Crystal & Symmetry & Functional & Result \\
\hline
GdFe4Ga2Al6 & Immm & r2SCAN meta-GGA & formation energy -0.3 eV per atom \\
K2Fe3O2F7 & C2 & r²SCAN+U & volume 13 Å³ per atom \\
SrU2O6 & P3_112 & r2SCAN meta-GGA & volume 13 Å³ per atom \\
MnRhP & P-62m & DFT (PBE) & volume 13 Å³ per atom \\
YInS2 & R-3m & HSE06 hybrid DFT & calculated band gap 1.5 eV \\
Na2PdTe2 & Immm & HSE06 hybrid DFT & calculated least direct gap 1.39 eV \\
Bi2AcO4Cl & P4/mmm & r²SCAN+rVV10 & density 8.48 g/cm³; cohesive energy 4.91 eV/atom \\
YbZrF6 & Fm-3m & the Hubbard-I limit (on PBEsol, with multiplets scaled to measurement) & f ion's valence in the Hubbard-I limit 2 \\